{"compound": "Pd2AuCoSn4", "space_group": "P-3m1", "method": "MACE-MPA-0 (machine-learned potential)", "bulk modulus [GPa]": 90}
{"compound": "Ba4Co", "space_group": "Fdd2", "method": "GGA-PBEsol", "volume [Å³ per atom]": 46}
{"compound": "Al2NP", "space_group": "R3m", "method": "r²SCAN", "lattice constant a [Å]": 3.458, "lattice constant c [Å]": 17.36, "density [g/cm³]": 2.742, "mean distance to the nearest neighbour [Å]": 2.025, "shortest distance from P to its first shell of neighbours [Å]": 2.244, "longest distance from P to its first shell of neighbours [Å]": 2.337}
{"compound": "Ba2CaSb2", "space_group": "P-3m1", "system": "on the lattice of Ba2SrSb2", "method": "GGA-PBEsol", "bulk modulus [GPa]": 25}
{"compound": "KHSe", "space_group": "Cc", "method": "GGA-PBEsol", "formation energy [eV per atom]": -0.6, "measured": "KHSe (R-3m): formation enthalpy -35.9 kcal/mol (298 K)"}
{"compound": "CuZnGa2", "space_group": "Cmcm", "system": "-3% biaxial strain in the (010) plane", "method": "DFT-LDA", "calculated band gap [eV]": 0.0}
{"compound": "BaFe4O7", "space_group": "P63/m", "system": "+0.75% uniaxial strain along [1-100]", "method": "MACE-MPA-0 (machine-learned potential)", "remark": "not the ground state", "energy relative to the unstrained cell [meV/atom]": 0.296, "uniaxial stress, positive in tension [GPa]": 0.910}
{"compound": "YZn2SbO6", "space_group": "R3", "method": "optB88-vdW", "volume [Å³ per atom]": 12}
{"compound": "C6H5FN2", "space_group": "P-1", "system": "at 1.5 GPa", "method": "r²SCAN+D3(BJ)", "remark": "doubtful", "mean electron effective mass [electron masses]": 5.73}
{"compound": "Mg2Mn3S2Te3", "space_group": "R3m", "method": "HSE", "largest spin moment on one atom [μB]": 4.564}
{"compound": "Cs4Te3Se", "space_group": "Pm", "method": "r²SCAN", "formation energy [eV per atom]": -1.1}
{"compound": "Zn3Sb2", "space_group": "C2/m", "system": "+1.2% biaxial strain in the (010) plane", "method": "r²SCAN", "remark": "doubtful: the average over energy may be far from the value at the Fermi level itself, and can even change the other way", "density of states within about 0.2 eV of the Fermi level [states/eV per atom]": 0.023}
{"compound": "NiRh7Pd2", "space_group": "C2", "system": "+1.6% biaxial strain in the (001) plane, other dimensions held", "method": "HSE", "density of states within about 0.2 eV of the Fermi level [states/eV per atom]": 0.538, "spin polarisation near the Fermi level [%]": -57.37, "largest spin moment on one atom [μB]": 1.480}
{"compound": "Au2Pb", "space_group": "Fd-3m", "system": "-1.5% biaxial strain in the (001) plane", "method": "GGA-PBEsol", "volume [Å³ per atom]": 21, "measured": "unstrained Au2Pb (Fd-3m): volume 20.75 Å³/atom (diffraction)"}
{"compound": "Ba3W2O9", "space_group": "R-3m", "system": "at 1.5 GPa", "method": "GGA-PBEsol", "volume [Å³ per atom]": 14, "measured": "Ba3W2O9 (R-3c) at ambient pressure: volume 14.77 Å³/atom (diffraction)"}
{"compound": "Al3GaO4", "space_group": "C2", "system": "-1% biaxial strain in the (001) plane", "method": "HSE", "calculated band gap [eV]": 3.2}
{"compound": "MnCo2Pb", "space_group": "Fm-3m", "method": "rSCAN", "volume [Å³ per atom]": 14}
{"compound": "SiGe", "space_group": "P-6m2", "system": "+1.5% biaxial strain in the (10-10) plane", "method": "evGW0@r²SCAN", "calculated smallest direct gap [eV]": 1.365}
{"compound": "chalcopyrite CdSnP2", "space_group": "I-42d", "system": "+1% biaxial strain in the (100) plane", "method": "vdW-DF2", "calculated band gap [eV]": 0.4, "measured": "unstrained CdSnP2 (I-42d): band gap 1.14 eV"}
{"compound": "Sr3Al3Ge2TaO14", "space_group": "P321", "system": "on the lattice of Sr3Ga3Ge2TaO14", "method": "GGA-PBEsol", "mean electron effective mass [electron masses]": 0.44}
{"compound": "SbPbF7", "space_group": "P-1", "method": "rVV10", "remark": "doubtful", "hole mass (harmonic mean over directions) [m_e]": 3.258}
{"compound": "ThCr2Si2-type BaCu2S2", "system": "+1.5% uniaxial strain along [110], other dimensions held", "method": "GGA-PBEsol", "remark": "without LO-TO splitting", "highest zone-center phonon frequency [cm⁻¹]": 293}
{"compound": "Ge7S2Se2Te3", "space_group": "R-3m", "method": "mBEEF", "remark": "doubtful: it includes the strain energy of another functional's geometry", "formation energy [eV per atom]": 0.0}
{"compound": "HfTi3Ge4", "space_group": "Pmmm", "method": "GGA-PBEsol", "density of states within about 0.2 eV of the Fermi level [states/eV per atom]": 0.550}
{"compound": "Ga4Al4TeSe7", "space_group": "P3m1", "method": "HSE06+D3(BJ)", "calculated smallest direct gap [eV]": 1.851}
{"compound": "CoNi7", "space_group": "I4/mmm", "method": "GGA-PBEsol", "remark": "doubtful", "magnetocrystalline anisotropy (positive for an easy axis) [meV/atom]": -0.007}
{"compound": "ScBi2FeO6", "space_group": "R-3", "method": "GGA-PBEsol", "volume [Å³ per atom]": 13}
{"compound": "SrCd2YTe4", "space_group": "P2/m", "method": "r²SCAN", "density [g/cm³]": 5.881, "mean distance to the nearest neighbour [Å]": 3.125, "lattice constant a [Å]": 7.775, "lattice constant b [Å]": 4.411, "lattice constant c [Å]": 7.961, "β of the conventional cell [°]": 109.5}
{"compound": "MoPtGe", "space_group": "Pnma", "method": "r²SCAN", "elastic Debye temperature [K]": 324.5}
{"compound": "NaCuCdS2", "space_group": "P3m1", "system": "at 4.5 GPa", "method": "DSH", "calculated smallest direct gap [eV]": 2.159}
{"compound": "NiZn7", "space_group": "Fm-3m", "system": "-3.6% biaxial strain in the (111) plane, other dimensions held", "method": "PET-OMAD-S (machine-learned potential)", "energy relative to the unstrained cell [meV/atom]": 27.55, "mean in-plane stress, positive in tension [GPa]": -11.40}
{"compound": "Mg3HgTeSe3", "space_group": "Imm2", "method": "RS-DDH", "calculated band gap [eV]": 1.6}